Calculated properties

Task: estimate the r2SCAN+U, scaled to measurement result for triclinic Sr8Zn4Ta3SbO20F4 (P1).
Answer: Mn²⁺ emission energy (r2SCAN+U) 1.67 eV

In the lab, MgPt3 (Pm-3m) shows a formation enthalpy of -178 kJ/mol (powder, 298 K, solution calorimetry in tin).
Q: What does revTPSS give for cubic intermetallic MgPt3 (Pm-3m)?
A: The formation energy is -0.53 eV atom⁻¹.

Task: estimate the RPBE result for orthorhombic thorium technetium germanide (ThTc4Ge2) (Pnnm) (remark: −1.26 eV on another face).
Answer: nitrogen adsorption energy calculated with the RPBE functional -0.99 eV

Q: What does DFT (r2SCAN) give for the (001) surface of Ni2RhGe3 (Cmmm) (no spin)?
A: The γ_surf is 1.16 J/m2.

Q: What does r2SCAN+U give for trigonal rubidium copper plutonium chloride (Rb7CuPu8Cl48) (P3)?
A: The formation energy is -1.76 eV atom⁻¹.

Q: What does DFT (r2SCAN) give for hexagonal Rb5NaAl3O3(BO3)3 (P-6)?
A: The formation energy is -2.53 eV atom⁻¹.

Q: What does r2SCAN+rVV10 give for orthorhombic CS2 (carbon disulfide) (Cmce)?
A: The atomic volume is 25.2 Å3/atom.

Task: estimate the r2SCAN+rVV10 result for tetragonal rubidium aluminum silicide (Rb3Al2Si2) (I4/mmm).
Answer: atomic volume 38.1 Å3/atom

Q: What does DFT (r2SCAN) give for LaAl3C3 (P63/mmc)?
A: The shear modulus G is 124 GPa and the tensile modulus is 292 GPa.

Task: estimate the phonons at Γ and the response to a field (r2SCAN+rVV10) result for beta-PbO (Pbcm) (temperature: 300, carriers: electrons, doping: 19).
Answer: static permittivity entered in the AMSET transport calculation 74.8 and effective energy of the polar optical phonons 51 meV

Task: estimate the DFT (r2SCAN) result for Mg9PtSi10P20 (I-4).
Answer: shear modulus G 38 GPa and tensile modulus 100 GPa

Q: What does G0W0@r2SCAN give for tetragonal Zn5Te4Se (I-4) (start: r²SCAN)?
A: The lowest direct r2SCAN+G0W0 bandgap is 2.42 eV and the offset of the smallest direct gap above the band gap in G0W0 starting from r2SCAN is 0.00 eV.

Task: estimate the r2SCAN+rVV10 result for the (10-12) surface plane of trigonal Ca15Mg6Sb4As2S12 (P3).
Answer: γ_surf 0.64 J/m2

Task: estimate the DFT (r2SCAN) result for the (1 2 0) surface plane of orthorhombic RhPO4 (rhodium phosphate) (Imma).
Answer: γ_surf 1.23 J/m2

Task: estimate the DFT (r2SCAN) result for rhombohedral Sb2TeS2 (R3m).
Answer: ε∞ (r2SCAN) 20.53

Q: What does r2SCANh give for a neutral vacancy on the O sublattice (v_O) in cubic Li4Be3V3O12Cl (P-43n) (O-rich)?
A: The formation energy is 5.68 eV.

Task: estimate the hybrid DFT (HSE06) result for InTi2(PO4)3 (R-3c).
Answer: formation energy -2.55 eV atom⁻¹

Task: estimate the DFT (r2SCAN) result for cubic intermetallic Fe2HfAl (Fm-3m).
Answer: largest local moment 2.21 μB, magnetic polarization J 0.00 T, magnitude of the spin polarisation P at the Fermi energy 0.00 % and energetic preference for ferromagnetism over the lowest-lying alternative ordering -39 meV per magnetic atom

Q: What does DFT (r2SCAN) give for cubic potassium molybdenum oxide (KMoO3) (Pm-3m)?
A: The mass density is 5.06 g/cm³, the cohesive energy per atom is 5.23 eV atom⁻¹ and the electronic density of states at the Fermi level N(EF) is 0.215 per eV per atom.

Experiment gives Sm2Te3 (Pnma) a density of 7.31 g/cm³ (orthorhombic).
Task: estimate the DFT (r2SCAN) result for orthorhombic Sm2Te3 (samarium(III) telluride) (Pnma).
Answer: mass density 7.10 g/cm³ and energy above the convex hull of competing phases -59 meV atom⁻¹

Task: estimate the r2SCAN+rVV10 result for CdBe4Te5 (C2).
Answer: K0 56 GPa

Task: estimate the r2SCAN+rVV10 result for monoclinic rubidium iridium gold antimonide (Rb6IrAu5Sb4) (P2/m).
Answer: largest local moment 0.88 μB, magnetic polarization J 0.00 T and energetic preference for ferromagnetism over the lowest-lying alternative ordering -6 meV per magnetic atom

Q: What does DD-r2SCANH with spin-orbit coupling give for trigonal GeSi7C8 (P3m1)?
A: The calculated Eg is 3.18 eV.

Q: What does r2SCANh give for rhombohedral Rb2CoTe3O12 (R-3m)?
A: The formation energy is -1.26 eV atom⁻¹.